First-principles data

PbO (Pmn21), sheet, 1 layer / HSE06@PBE / valence band maximum below the vacuum level 5.5 eV
GeSiCSn (#160), (11-20)-oriented surface, slab thickness = 7.5 Å / DFT (PBEsol) / surface energy per unit area 1.2 J m⁻²
rutile-type SiO2, (100)-oriented surface, slab thickness = 6.3 Å / DFT (r2SCAN) / valence band maximum below the vacuum level 9.2 eV [experimental value: SiO2 (amorphous): ionisation energy = 9.4 eV]
In2AlP3 (#9), (010)-oriented surface, slab thickness = 7.0 Å / r²SCAN+D3(BJ) / E_vac − E_CBM 3.7 eV
AlGa3O6 (#8) / DFT (PBE) / mean atomic volume 11 Å^3/atom
BiSbSeTe2 (#8), (010)-oriented surface, slab thickness = 4.3 Å / PET-MAD-S 1.6 (machine-learned potential) / surface energy per unit area 0.2 J m⁻²
SrB6 (#221), (110)-oriented surface, slab thickness = 5.9 Å / DFT (r2SCAN) / mean nearest-neighbor separation 1.855 Å / extent of the slab's atomic coordinates along the surface normal 4.629 Å / separation of the closest pair of atoms 1.625 Å
In5AlAs6 (P1), neutral In-on-As antisite (site 5 of 6), 24-atom cell, from the pure elements / RPBE (remark: doubtful: it includes the strain energy of another functional's geometry) / formation enthalpy 2.4 eV
BP (#160), point defect Si_P, site fraction 1/25 / DFT (LDA) (remark: doubtful: it includes the strain energy of another functional's geometry) / substitution energy 1.5 eV
TaW3 (#225) / rSCAN / D(E) averaged from about 0.4 eV below to about 0.4 eV above E_F 0.373 states/eV per atom / ΔE_mix vs. Im-3m Ta and Im-3m W -92.89 meV per atom
C54 TiGe2 / SevenNet-0 (machine-learned potential) / mean atomic volume 16 Å^3/atom [experimental value: volume = 15.97 Å³/atom (diffraction)]
Cd4ZnTe5 (#160), (11-20)-oriented surface, slab thickness = 6.8 Å / DFT (PBEsol) / surface energy per unit area 0.3 J m⁻²
FeCo2, slab cut parallel to the (0001) plane, film thickness ~12 Å, {111}-oriented with respect to the parent cubic axes, Pd in place of the outermost Co / DFT (PBE) / mean nearest-neighbor separation 2.496 Å / thickness d from the bottommost to the topmost atom 10.68 Å / first-neighbor distance from a substitutional site to the film's host atoms 2.664 Å
AgAl5S8 (F-43m), neutral Al vacancy (6-fold site), 28-atom cell, from the pure elements / DFT (PBEsol) (remark: doubtful: it includes the strain energy of another functional's geometry) / formation enthalpy 5.2 eV
Si3H, neutral H vacancy in a sheet, 32-atom cell / vdW-DF2 / total magnetic moment per cell 1 Bohr magnetons / largest local magnetic moment (spin contribution) 0.653 Bohr magnetons
rhombohedral K2Sn2O3 (R-3m) / MACE-MPA-0+D3(BJ) (machine-learned potential) / mean atomic volume 22 Å^3/atom [experimental value: volume = 21.28 Å³/atom (diffraction)]
CoPtGeSi (#6) / PET-OMat-S (machine-learned potential) / E_f -0.4 eV atom⁻¹
trigonal Se (#152), point defect H_i^{×}, 27-atom simulation cell, +3% equibiaxial strain parallel to (0001) / rVV10 / theoretical largest eigenvalue gap in the neighborhood of the Fermi level 0.340 eV / theoretical energy gap between occupied and unoccupied states 0.000 eV [experimental value: undoped Se (hexagonal, P3121): band gap = 1.74 eV (300 K)]
MnOF (#62), two-dimensional (2D) nanosheet, 2-layer slab / rev-vdW-DF2 / mean nearest-neighbor separation 1.899 Å / thickness d from the bottommost to the topmost atom 10.03 Å / mean interlayer distance 5.745 Å
Mg2Sc (#194) / DFT (r2SCAN) / E_f 0.0 eV atom⁻¹
Au4Ag (#166), (10-11)-oriented surface, slab thickness = 7.6 Å / DFT (PBE) / D(E) averaged from about 0.2 eV below to about 0.2 eV above E_F 0.299 states/eV per atom
BiSbTe3 (#160) / hybrid DFT (HSE06) / theoretical lowest direct bandgap 0.325 eV
InAlP2 (P-4m2), Cd substituting for Al, 1 in 8 / PBEsol+D3 (remark: doubtful: it includes the strain energy of another functional's geometry) / substitution energy 1.6 eV
CsRbPbSnCl6 (P2/m) / HSE06@PBE / theoretical bandgap 2.1 eV
SnGeTe4, two-dimensional (2D) nanosheet / DFT (PBE) / D(E) averaged from about 0.4 eV below to about 0.4 eV above E_F 0.687 states/eV per atom
Al2B2N3P (Cm), (010) surface, 5.4 Å film / DFT (r2SCAN) / E_vac − E_CBM 2.8 eV
Cd3SSe2 (#164) / PET-MAD-S 1.6 (machine-learned potential) / mean atomic volume 22 Å^3/atom
Zr2Si (#140), point defect As_Si, site fraction 1/8 / DFT (PBEsol) / D(E) averaged from about 0.4 eV below to about 0.4 eV above E_F 0.533 states/eV per atom
Co2ZrSi2 (#139), (100)-oriented surface, slab thickness = 7.4 Å / DFT (PBE) (remark: doubtful: it includes the strain energy of another functional's geometry) / surface energy per unit area 2.6 J m⁻²
NaSn2As2 (R-3m), Pb substituting for As, 1 in 14 / DFT (PBEsol) / D(E) averaged from about 0.4 eV below to about 0.4 eV above E_F 0.271 states/eV per atom
Cs2LiGaH4F2 (#12) / DFT (r2SCAN) / modulus of rigidity (Hill average) 13.38 GPa / isotropic Young's modulus in the Voigt–Reuss–Hill (VRH) scheme 33.59 GPa / maximum zone-centre phonon frequency ω_max of the modelled cell 1543 cm-1 / isotropic Poisson ratio (VRH) 0.256 / longitudinal sound velocity v_l (polycrystalline) 3.234 km/s / isotropic aggregate V_S 1.853 km/s
HfSnW2O10 (#6) / PET-MAD-S 1.6 (machine-learned potential) / maximum zone-centre phonon frequency ω_max of the modelled cell 950.9 cm-1 / mixing energy relative to SnWO5 and HfWO5 in the Pm structure 13.25 meV per atom